SnGe3O8 (space group C2), Al substituting for Ge (site 2 of 2), 1 in 6; BLYP (remark: doubtful: it includes the strain energy of another functional's geometry); substitution energy: -2.13 eV
TeS (space group P1), Br substituting for S (site 1 of 3), 3.7% Br; r2SCAN+D3(BJ)-ATM; calculated widest gap near the Fermi level: 0.570 eV; calculated gap between filled and empty levels: 0.000 eV
cubic scandia, Sr substitutional on Sc (site 1 of 2), 1 of 16 replaced; r2SCAN+D3(BJ)-ATM; calculated widest gap near the Fermi level: 4.297 eV; calculated gap between filled and empty levels: 0.000 eV [experimental value: undoped Sc2O3 (Ia-3): optical gap 5.65 eV (polycrystal, Tauc analysis of the UV absorption edge)]
YTaGe (yttrium tantalum germanide) (space group I4/mmm, #139), neutral Ta self-interstitial, supercell of 30 atoms; WC; density of states within about 0.4 eV of the Fermi level: 0.717 states/eV per atom
In2AlAs3 (space group Cm); DFT-r2SCAN; calculated widest gap near the Fermi level: 0.809 eV; calculated gap between filled and empty levels: 0.809 eV
HgMnF₆ (mercury manganese fluoride) (space group R-3, #148), neutral F self-interstitial, supercell of 32 atoms; DD-r2SCANH (remark: doubtful); calculated widest gap near the Fermi level: 4.985 eV
Hf₂SSe₃, two-dimensional crystal; TASK; electron affinity: 4.50 eV
CaIrO3-type sodium zinc fluoride, neutral missing F atom (site 2 of 2), 30-atom supercell, referenced to the pure elements; SCAN+rVV10 (remark: doubtful: it includes the strain energy of another functional's geometry); formation energy: 5.96 eV
Hf₃PtSe₈ (hafnium platinum selenide) (space group C2/m, #12), two-dimensional crystal, 2-layer slab; r2SCAN+D3(BJ); electron affinity: 4.94 eV
BeCN₂ (100) (space group I-4m2, #119), d_slab = 5.9 Å; HISS; electron affinity: 1.18 eV
LuHOSe (space group P2₁/m, #11); DFT-PBEsol; volume: 15.5 Å³/atom
SrMg2Y (space group P4/mmm), (110) surface, 8.4 Å film; TASK; calculated band gap: 0.00 eV
intermetallic Ta₄Ru (100) (space group I4/m, #87), d_slab = 7.2 Å; DFT-PBEsol; surface energy: 3.04 J/m2
Hf6Zn5CoN2 (space group Cm), close pair; r2SCAN+SOC (remark: doubtful: the average over energy may be far from the value at the Fermi level itself, and can even change the other way); density of states within about 0.4 eV of the Fermi level: 0.545 states/eV per atom
intermetallic FeRh₃Al₂ (space group P4/mmm, #123); PBEsol+DMFT; largest lasting moment of a d shell in the paramagnet: 2.938 μB; largest instantaneous moment of a d shell: 3.069 μB
SnPt3Se8 (space group C2/m), neutral Pt interstitial, 24-atom cell, from the pure elements; r2SCAN+SOC (remark: doubtful: it includes the strain energy of another functional's geometry); formation energy: 1.40 eV